With r2SCAN+U, we obtain for GdBiV2O8 [I-4m2, no. 119] a volume of 14.1 Å³ per atom.

With r2SCAN+rVV10, we obtain for Sc6Mg5Hg [Cmmm, no. 65] a volume of 22.6 Å³ per atom.

Calculations on ZrZn2Ga [P4/mmm] with r²SCAN yield a volume of 16.4 Å³ per atom.

Calculations on CrPSe3 [C2/m] with r2SCAN+rVV10 yield a volume of 22.0 Å³ per atom.

Calculations on Ti2NbSn [Cmcm] with r²SCAN yield a volume of 18.0 Å³ per atom.

With r²SCAN, we obtain for Ni3Zn [Pm-3m] a volume of 11.0 Å³ per atom.

Measurements on InTaO4 (P2/c) find a volume of 11.98 Å³/atom (diffraction). With r²SCAN, we obtain for InTaO4 [Cmcm] a volume of 14.8 Å³ per atom.

Calculations on Co2NbTe2 [Pnma, no. 62] with r2SCAN+rVV10 yield a volume of 19.9 Å³ per atom.

In the lab, YCrB4 (Pbam) shows a volume of 9.87 Å³/atom (diffraction). With r2SCAN+rVV10, we obtain for YCrB4 [Pbam, no. 55] a volume of 9.8 Å³ per atom.

Calculations on LuMnRu [Imma, no. 74] with r²SCAN yield a volume of 17.2 Å³ per atom.

With r²SCAN, we obtain for ScZrSn [P4/nmm, no. 129] a volume of 23.8 Å³ per atom.

Calculations on FeIn3Al8Sb12 [P1, no. 1] with r2SCAN+rVV10 yield a volume of 30.3 Å³ per atom.

With r²SCAN, we obtain for Pd2In [Pnma, no. 62] a volume of 16.5 Å³ per atom.

With r²SCAN, we obtain for Dy2Co2I [P6_3/mmc, no. 194] a volume of 23.1 Å³ per atom.

With r²SCAN, we obtain for TiGe15Te8Se8 [P1, no. 1] a volume of 25.7 Å³ per atom.

Calculations on Pd15ReSe32 [P-1, no. 2] with r²SCAN yield a volume of 20.8 Å³ per atom.

In the lab, CdIn2O4 (Fd-3m) shows a volume of 13.75 Å³/atom (diffraction). With r²SCAN, we obtain for spinel CdIn2O4 a volume of 13.9 Å³ per atom.

Calculations on Zn2P2S6 [C2/m] with HSE06+D3 yield a volume of 18.9 Å³ per atom.

Calculations on Pt4Te3I4 [P-1, no. 2] with r2SCAN+rVV10 yield a volume of 30.7 Å³ per atom.

Calculations on Hf4ZrN5 [R-3m, no. 166] with r²SCAN yield a volume of 11.7 Å³ per atom.

Calculations on Mn5Fe4O12 [P-1, no. 2] with r2SCAN+U yield a volume of 11.2 Å³ per atom.

Calculations on MnFeCo2 [P4/mmm, no. 123] with r²SCAN yield a volume of 11.5 Å³ per atom.

With r2SCAN+rVV10, we obtain for ThRu3C [Pm-3m, no. 221] a volume of 14.8 Å³ per atom.

When Na2Cu4S3 (C2/m) is measured, the volume is 16.50 Å³/atom (diffraction). With r²SCAN, we obtain for Na2Cu4S3 [C2/m, no. 12] a volume of 16.3 Å³ per atom.